Computed values

LDA+SOC gives WMoTe4 (P-6m2) an elastic stiffness c44 of 26.28 GPa and a ν_VRH of 0.174.
SevenNet-l3i5 (machine-learned potential) gives VCd2Ge (P4/mmm) an elastic stiffness c44 of 10.93 GPa, a ν_VRH of 0.429, a longitudinal acoustic velocity (polycrystalline average) of 3.203 km s⁻¹, a shear sound speed (polycrystalline) of 1.131 km s⁻¹ and a θD from elastic constants of 144.7 K.
r2SCAN predicts that silver chromium disulfide (R3m) has an elastic stiffness c44 of 21.80 GPa, a largest local spin magnetic moment μ_spin of 3.042 μ_B, a ν_VRH of 0.331, a longitudinal acoustic velocity (polycrystalline average) of 5.058 km s⁻¹, a shear sound speed (polycrystalline) of 2.541 km s⁻¹ and a θD from elastic constants of 322.1 K. In experiments on it, the ordered moment is 2.66 μB (for Cr, at 1.5 K, by neutron diffraction, on a powder).
PET-OMat-S (machine-learned potential) predicts that Fe2Co3Ni2 (I4mm) has an elastic stiffness c44 of 89.65 GPa.
MACE-MPA-0 (machine-learned potential) predicts that MgZnSn2O6 (R3) has an elastic stiffness c44 of 75.54 GPa, a ν_VRH of 0.297, a longitudinal acoustic velocity (polycrystalline average) of 6.693 km s⁻¹, a shear sound speed (polycrystalline) of 3.597 km s⁻¹ and a θD from elastic constants of 528.0 K.
Stillinger-Weber (force field) gives Cd2SSe (P3m1) an elastic stiffness c44 of 33.44 GPa.
GFN1-xTB (tight binding) gives Ga3PAs2 (P3m1) (using the In3PAs2 cell parameters) an elastic stiffness c44 of 22.75 GPa, a ν_VRH of 0.155, a longitudinal acoustic velocity (polycrystalline average) of 3.876 km s⁻¹, a shear sound speed (polycrystalline) of 2.476 km s⁻¹ and a θD from elastic constants of 268.3 K.
PBE gives AuCoSe2 (R3m) an elastic stiffness c44 of -109.7 GPa.
SevenNet-l3i5 (machine-learned potential) gives Mg3Zn2O5 (R-3m) an elastic stiffness c44 of 65.89 GPa.
PET-OMAD-S (machine-learned potential) predicts that CdHgZn2Te4 (R3m) has an elastic stiffness c44 of 14.96 GPa.
SevenNet-0 (machine-learned potential) predicts that Ba3CdV2O9 (P-3m1) has an elastic stiffness c44 of 42.50 GPa, a ν_VRH of 0.324, a longitudinal acoustic velocity (polycrystalline average) of 5.363 km s⁻¹, a shear sound speed (polycrystalline) of 2.738 km s⁻¹ and a θD from elastic constants of 379.0 K.
PET-OMat-S (machine-learned potential) predicts that NiCu2Hg (P4/mmm) has an elastic stiffness c44 of 57.22 GPa, a ν_VRH of 0.350, a longitudinal acoustic velocity (polycrystalline average) of 4.067 km s⁻¹, a shear sound speed (polycrystalline) of 1.952 km s⁻¹ and a θD from elastic constants of 272.5 K.
BLYP predicts that CsCl-type AuY has an elastic stiffness c44 of 32.11 GPa, a ν_VRH of 0.344, a longitudinal acoustic velocity (polycrystalline average) of 3.514 km s⁻¹, a shear sound speed (polycrystalline) of 1.713 km s⁻¹ and a θD from elastic constants of 199.4 K.
SevenNet-0 (machine-learned potential) predicts that In4PAsSb2 (R3m) has an elastic stiffness c44 of 11.33 GPa, a ν_VRH of 0.356, a Vickers hardness (empirical model) of 1.870 GPa, a longitudinal acoustic velocity (polycrystalline average) of 3.261 km s⁻¹, a shear sound speed (polycrystalline) of 1.541 km s⁻¹ and a θD from elastic constants of 162.3 K.
SevenNet-l3i5+D3(BJ) (machine-learned potential) gives Al2CS (R3m) an elastic stiffness c44 of 34.50 GPa.
PET-MAD-S 1.6+D3(BJ) (machine-learned potential) gives Ga2AlP3 (I-4m2) (using the Ga2AlAs3 cell parameters) an elastic stiffness c44 of 54.44 GPa.
PBEsol predicts that CsSnBrI2 perovskite (P4/mmm) has an elastic stiffness c44 of 5.02 GPa, a ν_VRH of 0.302, a longitudinal acoustic velocity (polycrystalline average) of 2.652 km s⁻¹, a shear sound speed (polycrystalline) of 1.413 km s⁻¹ and a θD from elastic constants of 133.4 K.
PET-OMat-S (machine-learned potential) predicts that CuFe7C2 (P4/mmm) has an elastic stiffness c44 of 44.07 GPa.
GFN1-xTB (tight binding) gives AlB3N2P2 (P3m1) an elastic stiffness c44 of 92.17 GPa.
PET-MAD-S 1.6 (machine-learned potential) gives AlRuN2 (R-3m) an elastic stiffness c44 of 180.8 GPa and a ν_VRH of 0.394.
SevenNet-0 (machine-learned potential) gives NbWRh3Co3 (P-4m2) an elastic stiffness c44 of 66.25 GPa, a ν_VRH of 0.391, a longitudinal acoustic velocity (polycrystalline average) of 4.868 km s⁻¹, a shear sound speed (polycrystalline) of 2.060 km s⁻¹ and a θD from elastic constants of 291.4 K.
PET-OMat-S (machine-learned potential) gives Cr2MnFe (P4/mmm) an elastic stiffness c44 of 97.71 GPa, a ν_VRH of 0.294, a longitudinal acoustic velocity (polycrystalline average) of 5.728 km s⁻¹, a shear sound speed (polycrystalline) of 3.093 km s⁻¹ and a θD from elastic constants of 458.4 K.
MACE-MPA-0 (machine-learned potential) predicts that NbZr2O6 (P-3m1) has an elastic stiffness c44 of 148.6 GPa.
LDA predicts that InGaAs2 (P-4m2) (using the InGaSb2 cell parameters) has an elastic stiffness c44 of 29.45 GPa, a ν_VRH of 0.056, a longitudinal acoustic velocity (polycrystalline average) of 3.470 km s⁻¹, a shear sound speed (polycrystalline) of 2.379 km s⁻¹ and a θD from elastic constants of 247.3 K.